{"formula": "SrCu2B2O6", "sg": "I4/mcm", "xc": "PBEsol+D3(BJ)", "remark": "not the ground state", "largest spin moment on one atom [μB]": 0.005}
{"formula": "triclinic Cu3V2O8 (copper(II) orthovanadate)", "sg": "P-1", "xc": "PBE+U", "largest spin moment on one atom [μB]": 0.500}
{"formula": "tetragonal KMnF3 (potassium trifluoromanganate)", "sg": "P4/mmm", "xc": "optB88-vdW", "largest spin moment on one atom [μB]": 4.524, "lab value": "KMnF3 (Pnma): ordered moment 4.8 μB (for Mn, 10 K, neutron powder diffraction)"}
{"formula": "hexagonal Cd4Co3Cu5Sr3", "sg": "P6_3mc", "xc": "PBE", "largest spin moment on one atom [μB]": 1.290}
{"formula": "tetragonal FeLi2Te2", "sg": "P-4m2", "case": "+1% biaxial strain parallel to (001)", "xc": "r²SCAN", "remark": "not the ground state", "largest spin moment on one atom [μB]": 3.487}
{"formula": "tetragonal FeBr2 (iron dibromide)", "sg": "P4_2/mnm", "xc": "PBE+U", "remark": "not the ground state", "largest spin moment on one atom [μB]": 3.580, "lab value": "FeBr2 (CdI2-type, P-3m1): ordered moment 4.4 μB (for Fe)"}
{"formula": "rhombohedral Al2CoCrO6", "sg": "R3", "xc": "r²SCAN", "largest spin moment on one atom [μB]": 2.870}
{"formula": "Ba3VP3", "sg": "P21/c", "xc": "PBE", "largest spin moment on one atom [μB]": 0.250}
{"formula": "rhombohedral CdMnS2", "sg": "R3m", "xc": "r²SCAN", "remark": "not the ground state", "largest spin moment on one atom [μB]": 4.309}
{"formula": "rhombohedral MgNi3O4", "sg": "R-3m", "case": "under 3 GPa", "xc": "PBE", "largest spin moment on one atom [μB]": 1.348}
{"formula": "orthorhombic FeO6Pb2Ta", "sg": "Pmma", "xc": "LDA", "remark": "not the ground state", "largest spin moment on one atom [μB]": 3.565, "lab value": "FeO6Pb2Ta (alloy, R3m): ordered moment 3.08 μB (for Fe, 10 K, neutron powder diffraction)"}
{"formula": "cubic Co4Cr3CuO12", "sg": "Im-3", "xc": "r²SCAN", "largest spin moment on one atom [μB]": 2.900}
{"formula": "tetragonal MnSb2Zn", "sg": "P4/nmm", "xc": "PBEsol", "remark": "not the ground state", "largest spin moment on one atom [μB]": 2.970}
{"formula": "monoclinic Ge2NbNi2Zr", "sg": "Pm", "xc": "PBE", "largest spin moment on one atom [μB]": 0.000}
{"formula": "LaCo4B4", "sg": "P42/n", "xc": "PBE", "largest spin moment on one atom [μB]": 0.000}
{"formula": "pyrochlore Mn2O7Y2", "xc": "LDA", "largest spin moment on one atom [μB]": 2.957}
{"formula": "cubic Cr4GeS8", "sg": "F-43m", "case": "with the lattice vectors of V4GeS8", "xc": "RPBE", "largest spin moment on one atom [μB]": 2.563}
{"formula": "tetragonal Ca2Mn2N", "sg": "P4/mmm", "xc": "PBEsol", "remark": "doubtful: differences from other cells or methods may come from unequal k-meshes, smearings or other settings", "largest spin moment on one atom [μB]": 3.866}
{"formula": "orthorhombic CoCrO4 (cobaltous chromate)", "sg": "Cmcm", "case": "(010)-plane biaxial strain: +2.4%, cell clamped out of plane", "xc": "PBE", "largest spin moment on one atom [μB]": 2.442, "energy relative to the unstrained cell [meV/atom]": 8.595, "mean in-plane stress, positive in tension [GPa]": 4.494}
{"formula": "Rb3YV2O8", "sg": "P-3m1", "xc": "r²SCAN", "largest spin moment on one atom [μB]": 0.000}
{"formula": "Gd2Pt6Al2P", "sg": "Amm2", "xc": "PBE+U", "largest spin moment on one atom [μB]": 6.900}
{"formula": "Bi2Mn2O7", "sg": "C2/m", "xc": "r²SCAN", "largest spin moment on one atom [μB]": 4.210}
{"formula": "tetragonal Fe2NiRu", "sg": "P4/mmm", "xc": "PBE", "remark": "not the ground state", "largest spin moment on one atom [μB]": 2.641}
{"formula": "orthorhombic CrO9Ru2Sr3", "sg": "Cmcm", "xc": "r²SCAN", "largest spin moment on one atom [μB]": 2.580}